1. ScPdAu4 (C2/m, monoclinic): PBEsol V/N 16.8 Å³/atom
2. Ba2SrIn2As4 (C2/m): r2SCAN (remark: without LO-TO splitting) top zone-centre optical mode 215 cm^-1
3. Ti5MnPt6 (Immm, orthorhombic): SevenNet-0 (machine-learned potential) bulk elastic modulus 212 GPa
4. Pd2AgCu5 (I4/mmm), Au substituting for Cu (next to 2 Ag, 6 Cu and 4 Pd), 1 in 20: HISS density of states within about 0.4 eV of the Fermi energy 0.214 states/eV per atom
5. Ni7Ge2Si (I4/mmm, tetragonal): HISS calculated energy band gap 0.00 eV
6. Cd2HgSSe2 (P3m1): PBEsol Voigt–Reuss–Hill shear modulus 15.31 GPa, aggregate Young's modulus Y (VRH) 41.99 GPa, elastic stiffness c11 79.78 GPa, elastic stiffness c12 43.89 GPa, elastic stiffness c13 39.12 GPa, elastic stiffness c33 85.58 GPa
7. MgSnIn4S8 (R3m), Pb substituting for In (6-fold site), 1 in 8: PBEsol density of states within about 0.4 eV of the Fermi energy 0.172 states/eV per atom
8. MnSb4Se7 (C2/m, monoclinic), neutral V_{Sb} (7-fold site), 36-atom cell: r2SCAN+rVV10 (remark: not the ground state) net spin magnetization integrated over the cell 12 μB, maximum local spin moment 4.250 μB
9. Ni2Ag2In5Bi (P3m1): AM05 density of states within about 0.4 eV of the Fermi energy 0.433 states/eV per atom
10. Au2Cu (Pnma, orthorhombic), (100) surface plane, 8.3 Å film: r2SCAN (remark: doubtful: it includes the strain energy of another functional's geometry) specific surface energy 1.17 J/m2
11. Mn2SCl2 (C2/m, monoclinic), neutral V_{Cl}, 30-atom cell: r2SCAN+rVV10 average outward displacement of the defect's nearest neighbors 0.239 Å, maximum displacement of a host atom from its unrelaxed position 0.247 Å
12. Zr3MnAl3Si2 (P-62m), (10-10) surface, 17.0 Å film: PBEsol specific surface energy 1.81 J/m2
13. Pb2SSe (I41/amd), (110) surface, 8.5 Å film: HSE06 calculated energy band gap 1.85 eV [observed: bulk PbS0.5Se0.5 (alloy, Fm-3m): band gap 0.33 eV (300 K)]
14. Co4PtNi (Pmm2, orthorhombic): EAM (force field) V/N 11.6 Å³/atom
15. B2 zirconium cobalt (Pm-3m, cubic), (110) surface plane, 11.1 Å film: PBEsol (remark: not the ground state) net magnetic moment μ 0.02 μB per atom
16. MgAg2GeS4 (I-4, tetragonal), (100) surface plane, 14.1 Å film: HSE06 calculated energy band gap 2.23 eV
17. ordered InP0.25As0.5Sb0.25 (I-42m, tetragonal), (100) surface plane, 12.3 Å film: HISS (remark: doubtful: it includes the strain energy of another functional's geometry) specific surface energy 1.10 J/m2
18. IrPtSi (F-43m, cubic), Ge_{Si}, 1 in 8: PBEsol ΔE_sub 1.35 eV
19. HgTl4S2 (P-1, triclinic), As_{S}, 1 in 10: HSE06 (remark: doubtful: it includes the strain energy of another functional's geometry) ΔE_sub 1.89 eV
20. ordered Sr0.5Ca0.5UO4 (P2/m, monoclinic), neutral V_{U} (site 1 of 2), 24-atom cell: HSE06 (remark: doubtful) calculated max. energy gap near E_F 3.014 eV
21. ordered PtS0.75Se1.25, two-dimensional (2D) nanosheet: r2SCAN unit-cell edge length a 3.640 Å, unit-cell edge length b 12.61 Å, thickness between the outermost atoms 2.779 Å
22. Sr2SnS3 (C2/c, monoclinic): HSE06 V/N 27.0 Å³/atom
23. ScVO3 (R-3, rhombohedral), (11-20) surface plane, 10.3 Å film: r2SCAN electron affinity 3.68 eV
24. ordered In0.4Ga0.6N (Cm, monoclinic), neutral Ga_{In} (site 2 of 2), 30-atom cell, from the pure elements: r2SCAN E_form -1.45 eV
25. Ti2WNi (P4/mmm, tetragonal): r2SCAN+rVV10 density of states within about 0.2 eV of the Fermi energy 0.873 states/eV per atom, Fermi velocity averaged over the Fermi surface 3.387 10⁵ m/s
26. alpha-cristobalite silicon(IV) oxide, (001) surface plane, 10.6 Å film: SCAN electron affinity 4.09 eV [observed: SiO2 (phase not stated): electron affinity 0.9 eV]
27. Rb2ZrCl4Br2 (I4/m, tetragonal): PET-MAD-S 1.6+D3(BJ) (machine-learned potential) frequency of the lowest Γ-point optical mode (negative values denote imaginary frequencies) 33.15 cm^-1
28. V6Ni7 (R-3m, rhombohedral), neutral Vac_{Ni} (6-fold site), 52-atom cell: r2SCAN average outward displacement of the defect's nearest neighbors -0.125 Å, maximum displacement of a host atom from its unrelaxed position 0.143 Å
29. Mn2Ni3Si (P63/mmc, hexagonal), In_{Si}, 1 in 6: HISS density of states within about 0.4 eV of the Fermi energy 0.293 states/eV per atom, spin polarization ratio near the Fermi energy 2.28 %, net spin magnetization integrated over the cell 55.66 μB, maximum local spin moment 4.267 μB
30. RhPdAs, slab model of the (100) surface, about 8 Å thick (on the ordered crystal's own axes): PBEsol+DMFT largest local d moment surviving at long times in the paramagnet 0.079 μB, maximum short-time (τ = 0) d-shell moment 1.209 μB, quasi-particle mass in units of the bare band mass 1.132
31. CaCo4In6 (I-42m, tetragonal), (001) surface plane, 14.3 Å film: r2SCAN specific surface energy 1.26 J/m2
32. WMoSiGe3 (Amm2), Zn substituting for Ge (next to 2 Ge, 3 Mo, 3 Si and 2 W), 1 in 18: PBEsol density of states within about 0.4 eV of the Fermi energy 0.271 states/eV per atom